Calculated properties

formula  symmetry  system  theory  remark  ω_max(Γ) [cm-1]  measured
BeSeTe3Zn3  Pmm2  -  r2SCAN  without LO-TO splitting  449  -
Ga2SeY2  R-3m  -  PBEsol  without LO-TO splitting  271  -
Ca2Ge3Mn4Pb  Amm2  in the Ba2Mn4PbGe3 lattice  r2SCAN  doubtful: it relaxed to a cell whose proportions differ from the given one's by over 8%; without LO-TO splitting  189  -
Ag2RhTi  I4/mmm  -  rev-vdW-DF2  without LO-TO splitting  226  -
BInSb2  P-4m2  -  PBEsol  without LO-TO splitting  494  -
gray tin (Sn)  -  -1% isotropic strain within the (110) plane  PET-OMat-S (machine-learned potential)  without LO-TO splitting  182  Sn (diamond cubic (alpha-Sn), Fd-3m): highest zone-centre phonon = 198 cm⁻¹ (film, 300 K, Raman spectroscopy)
As3Nb3PSb2Ta3  C2  -2.25% (001) biaxial strain, out-of-plane dimension fixed  r2SCAN  without LO-TO splitting  360  -
rock salt OZn  -  uniaxial [001] strain of +0.5%  rigid-ion Morse (force field)  without LO-TO splitting  337  OZn (P63mc): highest zone-centre phonon = 552 cm⁻¹ (the silent B1 mode, at 10 K, by inelastic neutron scattering, on a single crystal)
2H-NbS2  -  -  BEEF-vdW  without LO-TO splitting  386  NbS2 (3-layer polytype, R3m): highest zone-centre phonon = 450 cm⁻¹ (Raman spectroscopy)
BiBr6CsNa2  R3  -2.4% isotropic strain within the (0001) plane  r2SCAN  without LO-TO splitting  177  -
Ga2Ge3InLa3Y3  C2  +3% (001) biaxial strain, out-of-plane dimension fixed  PBEsol  without LO-TO splitting  177  -
S7SeSn4  R3m  -  PBEsol  without LO-TO splitting  311  -
Ru2Ti3Zn  P4/mmm  -  PET-OMAD-S (machine-learned potential)  without LO-TO splitting  327  -
SeO3  P21/c  -  optPBE-vdW  without LO-TO splitting  966  -
BaGa2Pt3  P6/mmm  -  PBEsol  without LO-TO splitting  225  -
CdPt5  C2/m  -  PBEsol  without LO-TO splitting  202  -